DFT results

Ti4Pt4Ge3Si (Pmm2) was studied in DFT-PBEsol, where its isotropic aggregate V$_S$ equals 2.601 km/s and its Debye temperature from elastic constants equals 336.8 K.
PbTe (P63/mmc) (+1.6% uniaxial strain along [11-20]) was studied in DFT-HSE06, where its mean atomic volume equals 35 Å^3/atom. Measurements on unstrained PbTe (Fm-3m) find a volume of 33.36 Å³/atom (120 K, diffraction).
Within PET-MAD-S 1.6 (machine-learned potential), BeO (P42/mnm) (-1% uniaxial strain along [110]) is found to have a lowest zone-center optical phonon frequency (negative if imaginary) of 176.8 cm-1.
Within DFT-HSE06, anatase TiO$_2$ (biaxial ε$_∥$ = +1%, (100) plane) is found to have a calculated smallest direct gap of 3.947 eV. In experiments on unstrained TiO2 (anatase, I41/amd), the smallest direct gap is 3.98 eV (experiment quoted from earlier work).